| Crystal | Symmetry | Case | Theory | Remark | Result | observed |
|---|---|---|---|---|---|---|
| Li2TiO3 | Cmmm | - | SevenNet-0+D3(BJ) (machine-learned potential) | - | volume 9.2 Å³ per atom | Li2TiO3 (C2/c): volume 8.86 Å³/atom (diffraction) |
| Ca2ZnN2 (calcium zinc nitride) | C2/m | - | PET-OMat-S (machine-learned potential) | - | formation energy from the elements -0.67 eV atom⁻¹ | Ca2ZnN2 (I4/mmm): formation enthalpy -379 kJ/mol (298 K, calorimetry) |
| titanium(IV) nitride | R-3m | on the lattice of Hf3N4 | mBJ | doubtful: the gap is so narrow that the bands may be crossed or inverted | calculated E_g (direct) 0.662 eV | - |
| Nb4Ge3Sn | Pm | - | HSEsol+SOC | - | calculated E_gap 0.00 eV | - |
| KAgO2 | C2/c | - | HSE06 | - | calculated E_g (direct) 3.196 eV | - |
| tetragonal silver indium sulfide | - | +1% uniaxial strain along [100] | GGA-PBEsol | - | strain energy 0.199 meV atom⁻¹; σ (uniaxial, tension positive) 0.270 GPa | - |
| SrCaLa2Pt | P4/mmm | - | GGA-PBEsol | - | formation energy from the elements -0.38 eV atom⁻¹ | - |
| HfSc2Cu3Al6 intermetallic | C2/m | - | r²SCAN+SOC | - | formation energy from the elements -0.39 eV atom⁻¹ | - |
| CdSc2SeTe3 | P1 | - | r²SCAN | - | total (electronic + ionic) dielectric constant 9.9 | - |
| orthorhombic silicon disulfide | Ibam | - | TM | - | calculated E_gap 2.88 eV | - |
| AuInTe2 | I-42m | - | PBEsol+SOC | doubtful: it includes the strain energy of another functional's geometry | formation energy from the elements -0.14 eV atom⁻¹ | - |
| ScTiO (scandium titanium oxide) | P4/nmm | - | r²SCAN | - | length of lattice vector a 3.158 Å; c 7.972 Å; density 4.545 g/cm^3; mean nearest-neighbor separation 2.201 Å | - |